{"compound": "monoclinic MgBaB2O5", "space_group": "C2", "system": "+1% (100) biaxial strain", "method": "SevenNet-0+D3(BJ) (machine-learned potential)", "volume [Å³/atom]": 13.4}
{"compound": "rhombohedral VS2", "space_group": "R3m", "system": "uniaxial [1-100] strain of -1.2%", "method": "rVV10", "remark": "without LO-TO splitting", "highest zone-center phonon frequency [cm-1]": 396, "experiment": "unstrained VS2 (P-3m1): highest zone-centre phonon = 390 cm⁻¹ (powder, 5 K, far-infrared absorption in a CsI pellet)"}
{"compound": "trigonal In4P2AsSb", "space_group": "P3m1", "system": "-2% (0001) biaxial strain", "method": "r2SCAN", "volume [Å³/atom]": 27.9}
{"compound": "monoclinic Ca4PBiBr2", "space_group": "P2/m", "method": "PET-OMAD-S (machine-learned potential)", "lowest optical phonon at the zone centre (negative if imaginary) [cm⁻¹]": 19.47}